Calculated properties

CuGa<sub>3</sub>V<sub>4</sub>O<sub>16</sub> (space group P2/m) | r2SCAN+U | average volume per atom: 11 Å3/atom
LiMg<sub>14</sub>Ni<sub>4</sub>TcO<sub>20</sub> (space group P2<sub>1</sub>/m) | r2SCAN+U | average volume per atom: 9 Å3/atom
Ni<sub>8</sub>CoSn<sub>4</sub>Te<sub>8</sub> (space group P6<sub>3</sub>/mmc) | r²SCAN | average volume per atom: 20 Å3/atom
CsRbNi<sub>9</sub>In<sub>11</sub> (space group P-3m1) | r2SCAN+rVV10 | average volume per atom: 21 Å3/atom
FeCo<sub>2</sub>Ni<sub>2</sub> (space group Cmmm) | r²SCAN | average volume per atom: 11 Å3/atom
Hf2TaO5N (space group P21/c) | HSE | average volume per atom: 11 Å3/atom
Ti<sub>5</sub>C<sub>4</sub>O<sub>2</sub> (space group P-3m1) | r²SCAN | average volume per atom: 11 Å3/atom
Nb<sub>2</sub>MoB<sub>6</sub> (space group P6/mmm) | r²SCAN | average volume per atom: 9 Å3/atom
NaLiPtCuSn2 (space group P21/c) | r²SCAN | average volume per atom: 20 Å3/atom
Ca7Cu16ZnO32 (space group P-4) | r2SCAN+U | average volume per atom: 11 Å3/atom
YBC (space group Cmcm) | GGA-PBEsol | average volume per atom: 13 Å3/atom
BaCuSi (space group P213) | r2SCAN+rVV10 | average volume per atom: 24 Å3/atom
YWB<sub>4</sub> (space group Pbam) | r²SCAN | average volume per atom: 11 Å3/atom
NbRh<sub>3</sub> (space group Pm-3m) | r²SCAN | average volume per atom: 14 Å3/atom [experiment: volume = 14.43 Å³/atom (diffraction)]
DyRuSi (space group Pnma) | r²SCAN | average volume per atom: 18 Å3/atom
Ta<sub>3</sub>Ga<sub>2</sub>N<sub>2</sub> (space group P-6m2) | r²SCAN | average volume per atom: 13 Å3/atom
Pd<sub>3</sub>Pt<sub>3</sub>BBi<sub>2</sub> (space group P-62m) | r²SCAN | average volume per atom: 17 Å3/atom
CaScInTeSe<sub>6</sub> (space group C2) | r2SCAN+rVV10 | average volume per atom: 27 Å3/atom
Cs<sub>2</sub>AgScCl<sub>6</sub> (space group Fm-3m) | r2SCAN+rVV10 | average volume per atom: 28 Å3/atom
Sc2Zr2GeS8 (space group C2/m) | r²SCAN | average volume per atom: 23 Å3/atom
NaGeSiN3 (space group P21) | r2SCAN+rVV10 | average volume per atom: 11 Å3/atom
K<sub>6</sub>Ta<sub>4</sub>O<sub>13</sub> (space group P4/mmm) | HSE | average volume per atom: 14 Å3/atom
Mg10Ni3O16 (space group C2/m) | HSE | average volume per atom: 10 Å3/atom
NaPaO<sub>3</sub> (space group Pnma) | r²SCAN | average volume per atom: 14 Å3/atom
Cs<sub>6</sub>SnO (space group C2/m) | r2SCAN+rVV10 | average volume per atom: 58 Å3/atom
VSbO5 (space group P212121) | r2SCAN+U+rVV10 | average volume per atom: 15 Å3/atom
AuScO<sub>2</sub> (space group R-3m) | HSE | average volume per atom: 14 Å3/atom
ZnBeSi<sub>2</sub>N<sub>4</sub> (space group Pc) | HSEsol | average volume per atom: 9 Å3/atom
Cs<sub>8</sub>Zr<sub>4</sub>Ti<sub>10</sub>TaSiAsO<sub>35</sub> (space group P1) | r²SCAN | average volume per atom: 18 Å3/atom
Li<sub>3</sub>YPt<sub>2</sub>In<sub>2</sub> (space group R3m) | GGA-PBEsol | average volume per atom: 17 Å3/atom
Ag<sub>15</sub>InAl<sub>16</sub>Se<sub>24</sub>S<sub>8</sub> (space group P1) | r2SCANh | average volume per atom: 24 Å3/atom
AlV(P<sub>2</sub>O<sub>7</sub>)<sub>2</sub> (space group P2<sub>1</sub>/c) | r2SCAN+rVV10 | average volume per atom: 12 Å3/atom